crystal & symmetry & system & functional & remark & top zone-centre optical mode [cm⁻¹] & measured \\
\hline
tetragonal LaSb$_{2}$O$_{4}$Br & P4/mmm & - & DFT-r2SCAN & without LO-TO splitting & 523 & - \\
CuTaGe & I4/mmm & - & PET-OMat-S (machine-learned potential) & without LO-TO splitting & 257 & - \\
tetragonal MoPd$_{4}$ & I4/m & +3% biaxial strain in the (001) plane, other dimensions held & SevenNet-l3i5 (machine-learned potential) & without LO-TO splitting & 168 & - \\
cubic CaMg$_{2}$La & Fm-3m & - & DFT-PBEsol & without LO-TO splitting & 210 & - \\
tetragonal Cu$_{2}$AlBS$_{4}$ & I-4 & -0.8% biaxial strain in the (001) plane & SevenNet-0 (machine-learned potential) & without LO-TO splitting & 552 & - \\
cubic MgScPtCu & F-43m & - & DFT (LDA) & without LO-TO splitting & 293 & - \\
orthorhombic B$_{3}$AlP$_{3}$As & Pmm2 & - & DFT-PBEsol & without LO-TO splitting & 735 & - \\
Ru3Si & Fm-3m & - & DFT-PBEsol & without LO-TO splitting & 246 & - \\
orthorhombic La$_{2}$Ag$_{2}$Al & Immm & - & DFT-r2SCAN & without LO-TO splitting & 237 & - \\
C49 TiSi$_{2}$ & - & +4.5% uniaxial strain along [001], other dimensions held & DFT-r2SCAN & without LO-TO splitting & 429 & - \\
rhombohedral Nb$_{3}$Co$_{4}$Zn & R-3m & on the lattice of Cr3Co4Zn & DFT-r2SCAN & without LO-TO splitting & 337 & - \\
NaInRuH6 & P312 & - & DFT-r2SCAN & without LO-TO splitting & 1960 & - \\
triclinic MgGa$_{2}$S$_{3}$Se & P1 & on the lattice of CdGa2S3Se & DFT-PBEsol & without LO-TO splitting & 350 & - \\
cubic Ti$_{3}$Rh & Fm-3m & - & vdW-DF-cx & not the ground state; without LO-TO splitting & 217 & - \\
stannite-type Cu2HgSnTe4 & - & (001) biaxial strain, ε = +1.5% & DFT-r2SCAN & without LO-TO splitting & 183 & - \\
rhombohedral CsBiTe$_{2}$ & R3m & - & DFT-r2SCAN & without LO-TO splitting & 126 & - \\
B3 BeTe & - & - & DFT-r2SCAN & without LO-TO splitting & 455 & BeTe (F-43m): highest zone-centre phonon = 461 cm⁻¹ (film, Raman scattering) \\
WP2 & C2/m & - & DFT-r2SCAN & without LO-TO splitting & 482 & highest zone-centre phonon = 508 cm⁻¹ (single crystal, Raman scattering) \\
hexagonal CsRbLa$_{2}$O$_{4}$ & P-6m2 & -1.5% biaxial strain in the (0001) plane & DFT-PBEsol & without LO-TO splitting & 439 & - \\
SnO & Pmn21 & +2.25% shear strain between [100] and [010] & rVV10 & without LO-TO splitting & 459 & - \\
Ba2V3O9 & P21 & +1.5% uniaxial strain along [001] & DFT-r2SCAN & without LO-TO splitting & 944 & - \\
MgRh2In & Fm-3m & - & DFT-r2SCAN & without LO-TO splitting & 283 & - \\
rhombohedral Ta$_{2}$VMo$_{2}$ & R-3m & - & DFT-r2SCAN & without LO-TO splitting & 231 & - \\
SrCu2SiS3Se & P1 & -0.8% biaxial strain in the (001) plane & DFT-PBEsol & without LO-TO splitting & 497 & - \\